Computed values

Compound; Symmetry; System; measured; Method; Average volume per atom [Å^3/atom]
Li2SbVO6; R-3, rhombohedral; -; -; vdW-DF-C09; 10
Cu2ZnSnSe4 (copper zinc tin selenide); I-42m, tetragonal; -; volume 22.93 Å³/atom (diffraction); LDA; 22
SrLiSn; P63/mmc, hexagonal; +0.5% biaxial strain in the (0001) plane; -; MACE-MPA-0 (machine-learned potential); 29
HfZrO4; Pmn21; -; -; SevenNet-l3i5 (machine-learned potential); 13
Cu2GaScO4; P-3m1, trigonal; -; -; PBE; 12
In2PSb; P3m1; -; -; r2SCAN; 30
WTi3Si4; Pmm2, orthorhombic; +0.5% biaxial strain in the (001) plane; -; PET-MAD-S 1.6 (machine-learned potential); 15
CuAu-type InGaAs2; -; -; -; r2SCAN; 26
NiAs-type manganese monoselenide; -; +1% uniaxial strain along [1-100]; unstrained MnSe (P63mc): volume 24.70 Å³/atom (diffraction); LDA; 17
Ge4Sn; I-4m2, tetragonal; -; -; PET-MAD-S 1.6 (machine-learned potential); 25
Ga3AlAs4; Pm, monoclinic; +1% biaxial strain in the (001) plane; -; PBEsol; 23
B2 WMo; -; -; -; LDA; 15